According to diffusion Monte Carlo on cohesion (with LDA's fixed nodes, against r2SCAN), orthorhombic BeSiN₂ in Pna2₁, No. 33 has a diffusion Monte Carlo correction to the cohesive energy of -0.02 eV/atom.
At the r2SCAN meta-GGA level, the Ti-Zn compound Ti₃Zn in Pm3̄m, No. 221 shows a maximum on-site magnetic moment of 0.61 Bohr magnetons, a magnetization of 0.00 T, a magnitude of the spin polarisation of the Fermi-level density of states of 0.00 % and an energetic preference for ferromagnetism over the lowest-lying alternative ordering of -14 meV per magnetic atom.
At the the RPA on a second structure type (on r2SCAN's orbitals) level, MgHgO₂ (magnesium mercury oxide) in R3̄m, No. 166 shows a relative energy of the chalcopyrite polymorph in the random-phase approximation of 123 meV per atom and an unsigned energy difference vs. the chalcopyrite structure (RPA) of 123 meV per atom.
At the r2SCAN meta-GGA level, the (011) facet of Ti₃InO (titanium indium oxide) in Cmcm, No. 63 shows a work function Φ of 3.8 eV.
At the rev-vdW-DF2 level, orthorhombic SiS2 in Ibam shows a heat of formation of -0.7 eV/atom. Experiment gives it a formation enthalpy of -250.6 kJ/mol, or -0.8658 eV/atom (298 K).
At the r2SCAN+U level, Cu₃MgFe₂O₈ (copper magnesium iron oxide) in R3̄m, No. 166 shows a mass density of 5.29 g cm⁻³, an energy above the convex hull of competing phases of 60 meV per atom and a density of states at the Fermi level of 0.24 per eV per atom.
According to r2SCAN meta-GGA, the Li-W-Ru compound LiWRu₂ in Fm3̄m, No. 225 has a V/N of 14 Å3/atom.
At the PBEsol+DMFT at 600 K, paramagnetic level, Cu₆MgO₈ (copper magnesium oxide) in Fm3̄m, No. 225 shows a m*/m_band (DMFT) of 2.74, a DMFT Sommerfeld coefficient C_el/T per formula unit of 43.1 mJ/(mol K²), a largest instantaneous local magnetic moment along one axis from DMFT of 0.87 Bohr magnetons, a maximum single-axis long-lived local moment of the paramagnetic phase from DMFT of 0.36 Bohr magnetons and a band gap of the paramagnetic state from DMFT of 0.0 eV.
According to r2SCAN meta-GGA, B₂O₃-II (temperature: 1200, phases: crystal) has a crystal volume V at T = 1200 K from ab initio MD of 7.70 Å3/atom.
At the r2SCAN meta-GGA level, BaTi(PO₄)₂ in P3̄m1, No. 164 shows a V/N of 14 Å3/atom.
At the r2SCAN meta-GGA level, Ca₂Pd₄Ge₃ (calcium palladium germanide) in Cmce, No. 64 shows a mass density of 7.43 g cm⁻³, an energy above the convex hull of competing phases of 52 meV per atom, a cohesion energy of 4.29 eV/atom and a density of states at the Fermi level of 0.42 per eV per atom.
At the r2SCAN+rVV10 level, T2-MgAl₂C₂ (element: Al) shows a principal EFG component V_zz at Al of 2.50 10²¹ V/m², an EFG asymmetry parameter η at Al of 0.00, a ²⁷Al QCC of 8.86 MHz and a ²⁷Al NQR frequency (±3/2 ↔ ±5/2) of 2.66 MHz.
According to r2SCAN meta-GGA, the Sc₄SiS₂ (023) surface in Cmcm, No. 63 has an E_surf of 1.1 J/m^2.
According to r2SCAN meta-GGA, the (101) facet of Mn-Ga compound MnGa₃ in P4₂/mnm, No. 136 has a work function Φ of 4.4 eV.
According to r2SCAN meta-GGA, tetragonal SrC₂ in I4/mmm, No. 139 has a V/N of 19 Å3/atom. In the lab, it shows a volume of 19.09 Å³/atom (diffraction).
At the r2SCAN meta-GGA level, V5B6 in Cmmm shows a modulus of rigidity (G) of 248.9 GPa and a Young modulus of 581 GPa.
At the r2SCAN meta-GGA level, MnZnGe (manganese zinc germanide) in F4̄3m, No. 216 shows a mass density of 6.24 g cm⁻³, an energy above the convex hull of competing phases of 164 meV per atom, a cohesion energy of 2.81 eV/atom and a density of states at the Fermi level of 0.26 per eV per atom.
At the r2SCAN meta-GGA level, the D022 TaAl₃ (101) surface in I4/mmm, No. 139 shows a work function Φ of 4.4 eV. As measured, TaAl3 (phase not stated) has a work function of 3 eV (1500 K, approximate).
At the r2SCAN meta-GGA level, TaRhGe in Pnma shows a magnetization M of 0.0 μB per atom.
At the r2SCAN meta-GGA level, Cr₃AlC₂ (chromium aluminum carbide) in P6₃/mmc, No. 194 shows a magnetization M of 0.4 μB per atom.
At the r2SCAN+rVV10 level, Pb₄SnSe₅ (lead tin selenide) in R3̄m, No. 166 shows a heat of formation of -0.6 eV/atom.
At the r2SCAN+DMFT at 600 K with a fixed double counting, paramagnetic level, YMoC₂ (yttrium molybdenum carbide) in Pnma, No. 62 shows a band gap of the paramagnetic state from DMFT of 0.0 eV, a m*/m_band (DMFT) of 1.04, a DMFT Sommerfeld coefficient C_el/T per formula unit of 3.5 mJ/(mol K²), an instantaneous local moment (DFT+DMFT) of 1.707 Bohr magnetons and a local magnetic moment at long times in dynamical mean-field theory of 0.05 Bohr magnetons.
At the the RPA on the bulk modulus (on r2SCAN's orbitals) level, YNiP2 in I-4m2 shows a bulk modulus K calculated within the RPA of 125 GPa.
At the r2SCAN meta-GGA level, the (101̄4) facet of Nd-Th compound NdTh in R3̄m, No. 166 shows an E_surf of 1.0 J/m^2.